DFT results

Rb2SiP4O13 (P-1, triclinic)
functional: DFT-HSE06
calculated least direct gap: 7.34 eV
calculated band gap with spin-orbit coupling: 7.32 eV

Cu3Ba7H17 (P31c, trigonal)
functional: DFT-HSE06
calculated least direct gap: 2.54 eV
calculated band gap with spin-orbit coupling: 2.43 eV

In2SiSeS2 (P-1)
functional: DFT-HSE06
calculated least direct gap: 2.02 eV
calculated band gap with spin-orbit coupling: 1.68 eV

Ba2SmInS5 (Cmc21)
functional: DFT-HSE06
remark: 4f levels left out
calculated least direct gap: 2.62 eV

α-strontium uranate
functional: DFT-HSE06
calculated least direct gap: 3.89 eV
calculated band gap with spin-orbit coupling: 3.37 eV
calculated least direct gap with spin-orbit coupling: 3.64 eV

InTaO4 (C2/m)
functional: GW (G₀W₀@r²SCAN)
calculated least direct gap: 6.14 eV
quasiparticle weight at valence top: 0.76
quasiparticle weight at conduction bottom: 0.83
calculated band gap with spin-orbit coupling: 5.56 eV
calculated least direct gap with spin-orbit coupling: 6.13 eV

TaGaSr4O8 (Cmmm, orthorhombic)
functional: DFT-HSE06
calculated least direct gap: 5.43 eV
calculated band gap with spin-orbit coupling: 5.15 eV
calculated least direct gap with spin-orbit coupling: 5.38 eV

CdKAs (P4/nmm, tetragonal)
functional: DFT-HSE06
calculated least direct gap: 0.90 eV
calculated band gap with spin-orbit coupling: 0.81 eV

EuTlPS4 (Pnma, orthorhombic)
functional: DFT-HSE06
calculated least direct gap: 1.61 eV

Y2TbCs3S6 (C2/m, monoclinic)
functional: DFT-HSE06
remark: 4f levels left out
calculated least direct gap: 3.37 eV

Rb4HBr2Cl (P2/m, monoclinic)
functional: DFT-HSE06
calculated least direct gap: 4.84 eV
calculated band gap with spin-orbit coupling: 4.68 eV

coesite (SiO2) (C2/c)
functional: GW (G₀W₀@r²SCAN)
calculated least direct gap: 9.75 eV
quasiparticle weight at valence top: 0.82
quasiparticle weight at conduction bottom: 0.87
measured: SiO2 (P42/mnm): optical gap 8.75 eV (single crystal, 290 K, optical absorption threshold)

C14H9Cl2NO (P21, monoclinic)
functional: DFT-HSE06
calculated least direct gap: 4.59 eV
calculated band gap with spin-orbit coupling: 4.57 eV

ZnBaF6 (R-3m, rhombohedral)
functional: DFT-r2SCAN
calculated least direct gap: 0.53 eV

LiNbO3-type ScFeO3
functional: DFT-HSE06
calculated least direct gap: 4.08 eV

C17H13N3O2S (P-1)
functional: DFT-HSE06
calculated least direct gap: 3.44 eV
calculated band gap with spin-orbit coupling: 3.28 eV

YLiI4 (P2/m, monoclinic)
functional: DFT-HSE06
calculated least direct gap: 3.01 eV
calculated band gap with spin-orbit coupling: 2.68 eV
calculated least direct gap with spin-orbit coupling: 2.68 eV

ZnCa2F6 (P21/c, monoclinic)
functional: DFT-HSE06
calculated least direct gap: 8.00 eV
calculated band gap with spin-orbit coupling: 7.95 eV

SmRbSe2 (R-3m, rhombohedral)
functional: DFT-HSE06
remark: 4f levels left out
calculated least direct gap: 3.35 eV

C13H13N3O6 (P-1)
functional: r²SCAN+rVV10
calculated least direct gap: 2.71 eV

NaCaSiO3(OH) (P21)
functional: GW (G₀W₀@r²SCAN)
calculated least direct gap: 7.81 eV
quasiparticle weight at valence top: 0.80
quasiparticle weight at conduction bottom: 0.87

In2YCsBr6 (R3, rhombohedral)
functional: DFT-HSE06
calculated least direct gap: 4.07 eV
calculated band gap with spin-orbit coupling: 3.75 eV

DySrRbCl6 (P-31c, trigonal)
functional: DFT-HSE06
remark: 4f levels left out
calculated least direct gap: 6.97 eV

Ti2AmLiO6 (Pmc21, orthorhombic)
functional: DFT-HSE06
calculated least direct gap: 3.21 eV